TiVCr2N4 (Pmmm), pressurized to 4 GPa by PET-OMat-S (machine-learned potential) → cell volume per atom 8.9 A^3/atom
ordered Mg0.2Cd0.8O (I4/m), under uniaxial strain of -2% in the [100] direction by r2SCAN meta-GGA → cell volume per atom 12.4 A^3/atom
Sc2NbSb (P4/mmm) by DFT (PBEsol) → cell volume per atom 20.4 A^3/atom
tantalum tetrachloride (TaCl4) (C2/m) by rev-vdW-DF2 → cell volume per atom 24.1 A^3/atom [experiment: volume 24.57 Å³/atom (diffraction)]